First-principles data

At the DFT-PBE level, Ta4Ni2B (Fd-3m) shows an E_f of -0.31 eV per atom. At the PBE0 level, PbFe2TiO6 (R3) shows a magnetic moment per atom of 0.00 μ_B/atom. According to DFT (LDA), YAlO3 (yttrium monoaluminate) (R-3c) (+2% isotropic strain within the (0001) plane) has an E(ε) − E(0) of 12.33 meV per atom and an average in-plane normal stress (+ tensile, − compressive) of 9.885 GPa. According to r2SCAN+D3(BJ), H2SeO4 (P212121) (+1% [010] uniaxial strain) has a largest O–ligand distance in the first coordination shell of 1.624 Å and a mean strain normal to the load axis of -0.145 %. According to DFT (r2SCAN), CsNbO3 (cesium metaniobate) (R3m) has a theoretical minimum direct band gap of 4.085 eV. At the PET-MAD-S 1.6 (machine-learned potential) level, ordered Sn0.25Ge1.75C (Cm) shows an E_f of 0.64 eV per atom. At the DFT-PBE level, Na2MnV3O8 (R3) (remark: not the ground state; doubtful: the gap is so narrow that the bands may be inverted) shows a conduction-band effective mass of 3.46 m_0. At the DFT-PBE level, FePd (iron palladium) (Pm-3m) (remark: not the ground state) shows a magnetic moment per atom of 1.72 μ_B/atom. When Fe0.5Pd0.5 (alloy, Fm-3m) is measured, the saturation moment per atom is 1.586 μB. According to DFT-PBEsol, GeBiSbSe4 (I-4m2) (at p = 8 GPa) has a volumetric change of -10.56 %. According to DFT (r2SCAN), ordered BeIr2Ga0.5Al0.5 (R-3m) ((0001) in-plane biaxial strain of +1.6%, no out-of-plane cell relaxation) has an average nearest-neighbor distance of 2.497 Å, a minimum first-shell distance around Al of 2.524 Å and a largest Al–ligand distance in the first coordination shell of 2.555 Å. At the MACE-MPA-0 (machine-learned potential) level, ordered In0.4Ga0.2Al0.4P (Cm) (-2% isotropic strain within the (001) plane) shows an E(ε) − E(0) of 7.439 meV per atom and an average in-plane normal stress (+ tensile, − compressive) of -2.599 GPa. At the r2SCAN+rVV10 level, a freestanding sheet of W2ReS5Se shows an electronic density of states near the Fermi level (within about 0.2 eV) of 0.229 states/eV per atom, a spin polarisation near the Fermi level of 50.38 % and a largest local magnetic moment (spin contribution) of 0.781 μ_B. According to DFT-PBE, ZrVMn (Imma) has a D_calc of 7.075 g/cc, an average nearest-neighbor distance of 2.655 Å, a lattice parameter a of 5.061 Å, a b-axis lattice constant of 5.182 Å, a unit cell dimension c of 7.056 Å and a ⟨d⟩ from the V site to its 12 NNs of 2.759 Å. At the DFT (LDA) level, SnSeTe (P3m1) (lattice parameters set to PtSeTe values) shows an electronic density of states near the Fermi level (within about 0.2 eV) of 0.367 states/eV per atom. At the DFT-PBE level, MnCoSn2O6 (R3) (remark: not the ground state) shows a largest local magnetic moment (spin contribution) of 4.407 μ_B. According to DFT-PBEsol, PbB2GeO6 (R-3) (+1.5% biaxial strain in the (0001) plane) has an E(ε) − E(0) of 3.918 meV per atom and an average in-plane normal stress (+ tensile, − compressive) of 4.014 GPa. According to PW91, CoNiGeSi (P21) (-1.5% isotropic strain within the (100) plane) (remark: doubtful: it includes the strain energy of another functional's geometry) has an E(ε) − E(0) of 4.103 meV per atom. At the DFT (r2SCAN) level, PVO4 (Cmmm) (remark: not the ground state; doubtful) shows an E_f of -2.23 eV per atom. According to DFT (r2SCAN), a sheet of WVS4 (+0.8% biaxial strain in its plane) has a WF of 6.03 eV. According to DFT (LDA), PtCuAl (F-43m) has an electronic density of states near the Fermi level (within about 0.2 eV) of 0.407 states/eV per atom and an average Fermi velocity of 8.927 10⁵ m/s. According to PET-OMAD-S (machine-learned potential), Ca2VN3 (C2/c) (+1.5% biaxial strain in the (001) plane) has an E(ε) − E(0) of 3.558 meV per atom and an average in-plane normal stress (+ tensile, − compressive) of 2.682 GPa. According to DFT-PBEsol, ordered In0.125Ga0.75Al0.125N (Cm) (-1.5% [100] uniaxial strain) has a largest Ga–ligand distance in the first coordination shell of 1.994 Å and a mean strain normal to the load axis of 0.367 %. According to optB88-vdW, Bi2Te2ClI (P3m1) has a conduction-band effective mass of 0.23 m_0. At the hybrid DFT (HSE06) level, SrZn2P2 (P-3m1) shows a theoretical minimum direct band gap of 1.890 eV. Measurements on it find a smallest direct gap of 1.89 eV (powder, diffuse reflectance).